Calculated properties

HfGe4S6 [R3c], (11-20)-oriented surface by r²SCAN+rVV10 -> IP 5.49 eV
Ga4As4H4ICl3 [Pm] by HSE06 hybrid DFT -> calculated Eg 1.65 eV
TaCs3Te4 [Pnma], (120)-oriented surface by r²SCAN+rVV10 -> E_surf 0.26 J/m²
ordered Cd0.5Zn0.5In2SnAs4 [P-42m] by rev-vdW-DF2 -> V/N 28.1 Å³ per atom
Na2S3 [C2/c], gap: HSE06, wavelength: 589, thickness: 500 by r²SCAN+rVV10 with independent particles and HSE06's gap -> α(589 nm) 0.00 per μm, theoretical maximum solar cell efficiency for a film 500 nm thick 6.2 %, ion-clamped dielectric constant within the independent-particle approximation (IPA) 4.35
AgCuZn2Au2Si2Te8 [P1] by r2SCAN meta-GGA -> calculated Eg 0.68 eV
YMnFe4 [F-43m] by r2SCAN meta-GGA -> largest local moment 3.94 Bohr magnetons, μ_0M_s 1.74 T, magnitude of the spin polarization at the Fermi level 82 %, energy advantage of parallel spin alignment over the best alternative arrangement 36 meV per magnetic atom
olivine-type Ca2SiSe4 by HSEsol -> formation energy per atom -1.51 eV per atom
TiAlSbO6 [P42nm] by r²SCAN+U -> K0 227 GPa
TiZr2N4 [Fd-3m] by r2SCAN meta-GGA -> net magnetization 0.00 μB per atom
Ni4WTa3B4 [Pmm2] by r2SCAN meta-GGA -> V/N 10.8 Å³ per atom
AlAu2FeO4 [C2/m] by r²SCAN+U -> largest local moment 3.97 Bohr magnetons, μ_0M_s 0.00 T, energy advantage of parallel spin alignment over the best alternative arrangement -16 meV per magnetic atom
Pd2Be3B [R-3m] by DFT-LDA -> net magnetization 0.00 μB per atom
Be3Au2 [P-4c2] by a learned potential, on a structure that the potential relaxed and DFT didn't -> MLIP-relaxed volume (no DFT relaxation) 12.54 Å³ per atom, ΔEf with both energy and relaxation from an ML potential instead of DFT 0.016 eV per atom, MLP-predicted formation energy with respect to competing phases for a structure relaxed by the MLP only, without DFT 155 meV per atom
Sc3Te4 [R3m] by r²SCAN+rVV10 -> net magnetization 0.00 μB per atom
Pd3CaO4 [Pm-3n], (221)-oriented surface by r2SCAN meta-GGA -> E_surf 1.62 J/m²
Ag3Sc [I4/mmm] by r2SCAN meta-GGA -> K0 99 GPa
Ba3Pb2Si3O11 [P-6] by HSE06 hybrid DFT -> calculated Eg 4.14 eV
SrPd3Ag2 [P6/mmm] by r²SCAN, for the best-conducting or the mean polarisation (remark: above a zero of ε1 at 0.76 eV that is too damped to count) -> lowest plasmon excitation energy (polarization-averaged or polarized along the best-conducting direction) 5.29 eV
CaBa4Sb3O12 [Im-3m] by r2SCAN meta-GGA -> modulus of rigidity (G) 82 GPa, tensile modulus 204 GPa
O1-CoO2 [P-3m1] by r2SCAN meta-GGA -> V/N 10.2 Å³ per atom; vs observed: CoO2 (Cm): volume 10.12 Å³/atom (diffraction)
AlFeN2 [P-4m2] by HSE06 hybrid DFT -> calculated Eg 2.16 eV
Ir2TaYSb2 [I-42d], (100)-oriented surface by r2SCAN meta-GGA -> E_surf 1.75 J/m²
Si [Imma] by r²SCAN, without spin-orbit coupling, at 300 K -> electron effective mass for density of states calculations 0.77 m₀, hole density-of-states effective mass 0.57 m₀